When MgLa2SiS6 (R-3) is calculated with r2SCAN, the formation energy is -1.70 eV per atom.

When Hf4IrRhCo2 (Amm2) is calculated with MACE-MPA-0 (machine-learned potential), the lowest optical phonon at the zone centre (negative if imaginary) is 39.58 cm⁻¹.

We ran WC on scheelite-type BaWO4 (I41/a) (-3.6% uniaxial strain along [001]) and found that its computed band gap is 4.68 eV.

We ran HSEsol on VIr4Pd3 (I4/mmm) and found that its density of states within about 0.2 eV of the Fermi level is 0.594 states/eV per atom.

When BaHgAsF (P4/nmm) (in the unit cell of BaCdAsF) is calculated with HSEsol, the computed smallest direct gap is 0.204 eV.

We ran r2SCAN on CaAlCuS3 (Cmcm) and found that its electron effective mass is 0.62 electron masses.

We ran HSE06 on InAl5P2As4 (P3m1) and found that its computed smallest direct gap is 1.975 eV and its hole mass (harmonic mean over directions) is 0.307 m_e.

We ran r2SCAN on HfZr3Si8 (P-1) and found that its density is 5.640 g/cm³, its mean distance to the nearest neighbour is 2.563 Å, its lattice constant a is 7.318 Å, its lattice constant b is 7.362 Å and its lattice constant c is 8.456 Å.

We ran PBEsol on IrCu4Ag (P3m1) (under uniaxial strain of +2% in the [11-20] direction) and found that its energy relative to the unstrained cell is 2.279 meV/atom and its uniaxial stress, positive in tension is 2.896 GPa.

We ran PET-OMat-S (machine-learned potential) on TiNb3Co7Ag (R3m) and found that its lowest optical phonon at the zone centre (negative if imaginary) is -50.31 cm⁻¹.

When HfNbCrN3 (C2) is calculated with HSE12s, the magnetic moment is 0.42 μB per atom.

When HfZrCo2B6 (C2/m) is calculated with HSE06, the computed band gap is 0.00 eV.

When MoSn2S2Se4 (C2/m) is calculated with HSE06 (remark: doubtful), the spin polarisation near the Fermi level is 88.25 %.

We ran SevenNet-l3i5 (machine-learned potential) on Cs2LiAlH6 (Fm-3m) and found that its lowest optical phonon at the zone centre (negative if imaginary) is -239.1 cm⁻¹.

When Cs2AuCuTe2 (C2/m) is calculated with r2SCAN, the formation energy is -0.79 eV per atom.

We ran LDA on Ti5W (Amm2) and found that its density of states within about 0.2 eV of the Fermi level is 1.465 states/eV per atom.

We ran HISS on Zn8SeTe7 (Pmm2) and found that its computed band gap is 2.34 eV.

We ran PBEsol on AlB4N5 (I-4m2) (ε_biax = -0.5% in the (100) plane) (remark: doubtful) and found that its hole mass (harmonic mean over directions) is 0.959 m_e.

When CsSrH3 (Pm-3m) (+2% [001] uniaxial strain, lateral dimensions fixed) is calculated with r2SCAN, the lowest optical phonon at the zone centre (negative if imaginary) is 64.37 cm⁻¹.

When HfZrNb2Ga2 (I4mm) is calculated with PET-MAD-S 1.6 (machine-learned potential), the energy relative to the P4/mmm order is -0.160 meV/atom.

We ran PET-OMat-S+D3(BJ) (machine-learned potential) on Ba2Au4Sn2SeS5Te2 (P1) (remark: without LO-TO splitting) and found that its highest zone-center phonon is 323 cm⁻¹.

We ran r2SCAN+D3(BJ) on TiPtS2Se2 (P-3m1) and found that its density of states within about 0.4 eV of the Fermi level is 0.247 states/eV per atom.

When RbLi2CrO4 (I-42m) (nonmagnetic calculation) is calculated with r2SCAN, the volume is 13.2 Å³ per atom.

We ran PET-MAD-S 1.6 (machine-learned potential) on Zr2Zn3Al3 (Pmmm) (+1.5% biaxial (100) strain at constant perpendicular cell length) and found that its energy relative to the unstrained cell is 5.199 meV/atom and its mean in-plane stress, positive in tension is 3.187 GPa.

We ran BLYP on Pd5Al (Pmmn) (remark: doubtful: it includes the strain energy of another functional's geometry) and found that its formation energy is -0.39 eV per atom.

When Ti3Se2Te4 (P-6m2) is calculated with rVV10, the volume is 27.2 Å³ per atom.

When Zr3Se5Te (R3) is calculated with HSE06+D3(BJ), the computed smallest direct gap is 1.514 eV.

Measurements on TeO2 (Pbca) at ambient pressure find an optical gap of 3.7 eV (optical absorption). We ran HSE06+D3 on β-tellurium(IV) oxide (6 GPa) and found that its computed smallest direct gap is 3.259 eV.

We ran MACE-MPA-0 (machine-learned potential) on Sc3As2Bi (P63/mmc) and found that its volume is 22.6 Å³ per atom.

When TaMoCo6 (I4mm) is calculated with r2SCAN, the volume is 11.5 Å³ per atom.

We ran WC on CdVF6 (Fm-3m) (nonmagnetic calculation) and found that its energy relative to the ferromagnetic start is 257.5 meV per V atom.

When LiLaS2 (R-3m) is calculated with HSE06, the formation energy is -2.00 eV per atom.